[the study of adsorption in HSE06 (starting from r²SCAN's structures)] Li3Pt3As2 (space group Cmcm), (110) surface: adsorption energy E_ads of H at the HSE06 level = -0.59 eV, adsorption energy E_ads of S at the HSE06 level = -1.234 eV, hydrogen adsorption energy minus sulfur adsorption energy with the HSE06 hybrid functional = 0.64 eV
[DFT-r2SCAN] Y2Cu3Si (space group Pmm2): formation energy per atom = -0.44 eV atom⁻¹
[r²SCAN+rVV10] Ta3Al (space group Pm-3n), (100) surface: surface formation energy = 2.75 J/m^2
[r²SCAN+D4] Bi4SiTe7 (space group P-3m1): mass density = 7.22 g cm⁻³, energy above the convex hull of competing phases = 79 meV atom⁻¹
[DFT-r2SCAN] Ni2Pt7 (space group P-31m): mass density = 18.79 g cm⁻³, energy above the convex hull of competing phases = -3 meV atom⁻¹, energy of cohesion = 5.55 eV atom⁻¹, density of states at the Fermi energy = 0.65 per eV per atom
[DFT-r2SCAN] MnFeB2 (space group Amm2): net magnetization = 1.11 μ_B/atom; vs measured: MnFeB2 (alloy, Pnma): saturation moment per atom 0.6816 μB (magnetometry)
[DFT-r2SCAN] Fe5Co4Ge (space group C2/m): net magnetization = 2.06 μ_B/atom
[r²SCAN+rVV10] NdDyTe2 (space group P63mc): average volume per atom = 30.2 Å3/atom
[DFT-HSE06] CuMg2InS4 (space group I-42m): theoretical energy gap = 2.47 eV
[DFT-r2SCAN] La4Ag3Ga (space group P4/mmm): G = 19 GPa, E = 51 GPa
[DD-r²SCANH with spin-orbit coupling] SrTi2O5 (space group Cmcm): E_g^dir − E_g (DD-r2SCANH) = 0.02 eV
[DFT-r2SCAN] WAlSi (space group P3212), (11-21) surface: vacuum work function = 4.54 eV
[DFT-r2SCAN] YZrN2 (space group R-3m): average volume per atom = 13.1 Å3/atom
[DFT-r2SCAN] La3B2N3 (space group P2/m), (11-1) surface: surface formation energy = 0.89 J/m^2
[DFT-r2SCAN] LiAlTe2 (space group I-42d): ion-clamped dielectric constant (r²SCAN) = 5.60
[DFT-r2SCAN] TmPd2Si (space group Pnma), (201) surface: surface formation energy = 1.52 J/m^2
[RPBE] LaNiCuSn2 (space group P4/nmm), (112) surface: RPBE ΔE_ads(*H) = -0.454 eV, RPBE-calculated adsorption energy E_ads for CO = -1.36 eV, H adsorption energy minus CO adsorption energy (RPBE) = 0.91 eV
[DFT-r2SCAN] Mn2FePb3 (space group Cmmm): incompressibility = 56 GPa
[the tool for HSE06 with many-body dispersion] InSbSe3 (space group Cmc21), scheme: MBD-FI, parts: layers: exfoliation energy E_exf at the HSE06 level with no vdW term = -2.3 meV/Å²
[DFT-r2SCAN] Li2CuGe2 (space group R-3m), (02-21) surface: surface formation energy = 0.41 J/m^2
[DFT-r2SCAN] Sr7CdAl12O24Se2 (space group R3m), (01-12) surface (remark: may be polar): surface formation energy = 1.30 J/m^2
[DFT-r2SCAN] VW2B4 (space group Immm), (112) surface: DFT-r2SCAN H2O adsorption energy = -0.83 eV, DFT-r2SCAN NH3 adsorption energy = -1.30 eV, E_ads(H2O) − E_ads(NH3) (r2SCAN) = 0.473 eV
[r²SCAN+rVV10] Y3Fe2Ru4 (space group P-1), (001) surface: vacuum work function = 2.92 eV
[DFT-r2SCAN] Fe2Co5 (space group C2/m), neutral Co vacancy: ΔM_tot per vacancy = -1.99 Bohr magnetons